First-principles data

| Crystal | Symmetry | Case | measured | Method | Result |
|---|---|---|---|---|---|
| GdCd4O(BO3)3 | Cm, no. 8 | - | volume 12.04 Å³/atom (293 K, diffraction) | revPBE+D3 | V/N 12.2 Å^3/atom |
| Pd2HfGa | Fm-3m | - | - | r²SCAN+D3 | V/N 15.9 Å^3/atom |
| SrCu2O2 | I41/amd | on the r2SCAN structure | optical gap 3.3 eV (tetragonal, direct, approximate) | PBE0 | theoretical electronic band gap 3.88 eV |
| α-Cr | - | - | ordered moment 0.59 μB (bcc, for Cr, antiferromagnetic state) | revPBE+D3 | spin contribution to the Cr magnetic moment 0.82 Bohr magnetons |
| cementite (Fe3C) | - | - | volume 9.67 Å³/atom (120 K, diffraction) | LDA | V/N 8.4 Å^3/atom |
| KBiSe2 | R-3m, no. 166 | - | volume 30.22 Å³/atom (298 K, diffraction) | r²SCAN+D3 | V/N 29.9 Å^3/atom |
| rock-salt LaS | Fm-3m, no. 225 | - | a = 5.84 Å (rock-salt) | revTPSS | lattice parameter along the a axis 5.863 angstrom |
| mullite-type BiMn2O5 | - | - | volume 11.59 Å³/atom (diffraction) | optB86b-vdW | V/N 11.5 Å^3/atom |
| SrCd2Sb2 | P-3m1, no. 164 | geometry: r2SCAN-rVV10 | - | QSGW with the vertex | theoretical electronic band gap 0.75 eV |
| orthorhombic LaInO3 | Pnma | - | - | BLYP | formation energy from the elements -2.55 eV per atom |
| perite PbBiO2Cl | - | structure from r2SCAN relaxation | optical gap 2.45 eV (at an unstated temperature, by diffuse reflectance, on a powder) | an optimally tuned hybrid with spin-orbit coupling | theoretical electronic band gap 3.15 eV |
| alpha-Nb2C | Pnma, no. 62 | - | - | vdW-DF-cx | lattice parameter along the a axis 10.902 angstrom; b-axis length 3.078 angstrom; c lattice constant 4.952 angstrom |
| Ba3Dy2P4S16 | Pbcn | - | - | RPBE | formation energy from the elements -1.13 eV per atom |
| Tb4GaSbS9 | Aea2, no. 41 | - | - | revPBE | formation energy from the elements -1.49 eV per atom |
| CoP | Pnma, no. 62 | - | - | optB88-vdW | spin contribution to the Co magnetic moment 0.00 Bohr magnetons |
| LuNi2B2C | I4/mmm, no. 139 | - | Debye temperature 409 K (single crystal, 77 K, from elastic constants, from ultrasonic single-crystal elastic constants) | vdW-DF-cx | longitudinal sound speed c_l 5.91 km/s; transverse sound velocity 2.97 km/s; Debye temperature θ_D 448 K |